DFT results

- orthorhombic O11 Zr6 (Pmm2, #25): HSE06 + SOC intrinsic carrier concentration at 600 K 3.1e+15 per cm³, intrinsic carrier concentration at 900 K 2.1e+17 per cm³
- monoclinic Cs4 O4 Ru1 (C2/m, #12): r2SCAN+rVV10 rms displacement of O along the a axis at 298 K 0.181 angstrom, rms displacement of O along the b axis at 298 K 0.121 angstrom, root-mean-square displacement of oxygen along the c axis at 298 K 0.169 angstrom
- orthorhombic C1 La2 N6 Si4 (Pnma, #62): r2SCAN (remark: has imaginary modes) most negative phonon frequency -91 cm-1, maximum phonon frequency 1033 cm-1
- rhombohedral LaCoO3: r2SCAN+U closest Co–O contact distance 1.93 angstrom, closest La–O contact distance 2.44 angstrom
- orthorhombic Ge1 Hg2 O4 (Fddd, #70): r2SCAN+rVV10 volume 14 Å³ per atom; vs measured: volume = 14.35 Å³/atom (diffraction)
- orthorhombic Ba1 Co1 O6 Se2 (Pnma, #62): r2SCAN+U and HSE06 electronic part of the relative permittivity (ε_el) 3.34, lattice contribution to the static dielectric constant 5.81, optical index n 1.83, optical anisotropy Δn 0.099, optical reflectivity at photon energies below E_g 0.086, electronic contribution to the polarizability 15.8 Å³ per formula unit
- monoclinic Ca1 Ga2 Mg2 N4 (Cm, #8), T = 600 K: r2SCAN lattice heat conductivity 4.8 W/(m K), lattice thermal conductivity without isotope scattering 4.8 W/(m K), lattice thermal conductivity at a grain size of 100 nm 3.8 W/(m K), lattice heat diffusivity 1.6 mm²/s, constant-volume volumetric heat capacity ρc_v 3.07 MJ/(m³ K), specific-heat-weighted anharmonic phonon linewidth in percent of frequency 3.1
- triclinic Cr1 F6 Si1 (P-1, #2), T = 300 K: r2SCAN+U lattice heat conductivity 4.1 W/(m K), lattice thermal conductivity without isotope scattering 4.1 W/(m K), lattice thermal conductivity at a grain size of 100 nm 3.4 W/(m K), lattice heat diffusivity 1.5 mm²/s, constant-volume volumetric heat capacity ρc_v 2.66 MJ/(m³ K), specific-heat-weighted anharmonic phonon linewidth in percent of frequency 2.7
- BaNiF4 (Cmc21), at 300 K: r2SCAN+U lattice heat conductivity 1.5 W/(m K), lattice thermal conductivity without isotope scattering 1.5 W/(m K), lattice thermal conductivity at a grain size of 100 nm 1.2 W/(m K), lattice heat diffusivity 0.61 mm²/s, constant-volume volumetric heat capacity ρc_v 2.51 MJ/(m³ K), specific-heat-weighted anharmonic phonon linewidth in percent of frequency 6.8
- rhombohedral C1 N2 Zn1 (R-3m, #166): r2SCAN electronic part of the relative permittivity (ε_el) 4.49, lattice contribution to the static dielectric constant 11.8, optical index n 2.12, optical anisotropy Δn 0.762, optical reflectivity at photon energies below E_g 0.129, electronic contribution to the polarizability 5.44 Å³ per formula unit
- Ba3As2O6 (P-1): r2SCAN frequency of the highest polar LO mode 752 cm-1
- monoclinic SiP2O7 (P21/c): r2SCAN static dielectric constant ε_0 6
- GaOF (P41212): r2SCAN (remark: signs depend on the cell's orientation) ionic part of the EO coefficient r41 0.13 pm/V
- rhombohedral O12 Sc6 Te1 (R-3, #148), T = 300 K: r2SCAN lattice thermal conductivity along the a axis within a single 100 nm grain 4.5 W/(m K), lattice thermal conductivity along the b axis within a single 100 nm grain 4.5 W/(m K), κ_L along c in a single 100 nm grain 5.8 W/(m K)
- CaNb2O6 (C2/m): r2SCAN percent a-axis strain at 1% volumetric strain 0.29, axial strain ε_b (%) at a volume strain of 1% 0.18, relative change in cell parameter c (%) for a relative volume change of 1% 0.51
- rhombohedral B1 Br2 K1 O3 Zn2 (R32, #155), T = 300 K: r2SCAN frequency below which phonons contribute 50% of κ_L 49 cm-1, frequency below which phonons contribute 90% of κ_L 150 cm-1
- Ba2PdF6 (Cmce): r2SCAN specific heat at constant volume at 298 K 0.406 J/(g K)
- triclinic C2H3KN8O2 (P-1, #2): r2SCAN+rVV10 and r2SCAN conduction-band Fröhlich electron–phonon coupling constant 5.09, polaron binding energy E_pol (electron) 239 meV, α_h 7.33, mean longitudinal optical phonon energy 45 meV
- hexagonal Mo1 Se16 W7 (P-6m2, #187): HSE06 + SOC intrinsic carrier concentration at 900 K 2.7e+16 per cm³
- orthorhombic H3 Li1 O5 S1 (Pna21, #33): r2SCAN conduction-band Fröhlich electron–phonon coupling constant 2.94, polaron binding energy E_pol (electron) 270 meV, electron-polaron mass m_pol 1.1 m0, α_h 11.8, mean longitudinal optical phonon energy 88 meV
- monoclinic F4 H1 K1 O1 Te1 (P21, #4), mobile electrons: r2SCAN + SOC thermopower at 300 K for a doping level of 1e+18 cm⁻³ -561 uV/K, thermopower at 300 K for a doping level of 1e+19 cm⁻³ -364 uV/K, thermopower at 300 K for a doping level of 1e+20 cm⁻³ -178 uV/K, thermopower at 300 K for a doping level of 1e+21 cm⁻³ -58 uV/K
- tetragonal Bi1 O1 S2 Y1 (P4/nmm, #129), T = 300 K: r2SCAN+rVV10 median group velocity v_g of the heat carriers in the direction of maximum thermal conductivity 2.2 km/s, median relaxation time of heat-carrying phonons along the highest-κ direction 3.8 ps
- hexagonal N1 Ta1 (P-62m, #189), p-type conduction: r2SCAN + SOC (remark: The undoped crystal's own electrons and holes change the coefficient by 10 μV/K or more up to 10²⁰ per cm³ at 300 K, up to 10²¹ at 600 K and up to 10²¹ at 900 K, and the second set's often at heavier doping and lower temperature too. Those values, of which some even have their sign reversed, hang on the overlap, and on giving electrons and holes the same relaxation time. r2SCAN can close a real gap. HSE06 gives these bands no gap) thermopower at 900 K for a doping level of 1e+18 cm⁻³ -3 uV/K, thermopower at 900 K for a doping level of 1e+19 cm⁻³ -3 uV/K, thermopower at 900 K for a doping level of 1e+20 cm⁻³ -3 uV/K, thermopower at 900 K for a doping level of 1e+21 cm⁻³ -1 uV/K
- orthorhombic Cu1 Gd2 K1 S4 (Cmcm, #63), T = 300 K: r2SCAN 3rd-order/2nd-order force ratio in percent for thermal displacements with classical statistics 20, percent 4-phonon contribution to τ⁻¹ of heat-carrying phonons 13, tunnelling contribution as a percentage of thermal conductivity 5